Simulation summary

According to HSE06, hexagonal HgP2 (space group P63/mmc, hexagonal) has a computed minimum direct energy gap of 0.51 eV and a computed electronic band gap Eg with SOC included of 0.34 eV.
Measurements on CrAs (Pnma) find a band gap of 0 eV (a metal, no gap). According to r2SCAN, tetragonal CrAs (space group P4/nmm, tetragonal) has a computed Eg of 0.00 eV.
According to r2SCAN, monoclinic V2Hf2C3 (space group C2/m, monoclinic) has a shear modulus μ of 152 GPa and a modulus of elasticity in tension of 370 GPa.
According to r2SCAN, hexagonal VNb2N3 (space group P63/mmc, hexagonal) has an incompressibility of 306 GPa.
According to r2SCAN+rVV10, monoclinic VNb2Te4 (space group P21/m, monoclinic) has an incompressibility of 55 GPa.
According to r2SCAN+U, monoclinic VMgSi2O6 (space group C2/c, monoclinic) has a ρ of 3.67 g/cc and a ΔE vs. competing phases of 20 meV per atom.
At the PBEsol+DMFT at 600 K level, orthorhombic WVO4 (space group Pbcn, orthorhombic) shows a share of the density of states projected onto magnetic ions at the poorer gap edge in dynamical mean-field theory (0 if there is no gap or a wide band sets it) of 16 % and a quasiparticle renormalization factor Z (DMFT) of 0.00.
At the r2SCAN+rVV10 level, orthorhombic MoZrO5 (space group C2221, orthorhombic) shows a volume of 13.5 Å^3/atom.
According to r2SCAN+U, monoclinic CrGa2O5 (space group C2/m, monoclinic) has an enthalpy of formation of -2.12 eV per atom.
At the r2SCAN level, hexagonal InGe3N5 (space group P-6m2, hexagonal) shows a ρ of 6.42 g/cc, a ΔE vs. competing phases of 277 meV per atom, a crystal binding energy relative to isolated atoms of 4.09 eV per atom and a D(EF) of 0.01 per eV per atom.
According to r2SCAN, rhombohedral Ru13Cr3Si16 (space group R3, rhombohedral) has a largest site-resolved magnetic moment of 2.06 Bohr magnetons, a saturation magnetization of 0.17 T, an absolute DOS spin polarization at EF of 70 % and a ferromagnetic stabilization energy relative to the lowest competing magnetic order of 5 meV per magnetic atom.
At the r2SCAN+rVV10 level, monoclinic Ru3MgSb3 (space group Pm, monoclinic) shows a net magnetic moment μ of 0.00 Bohr magnetons per atom.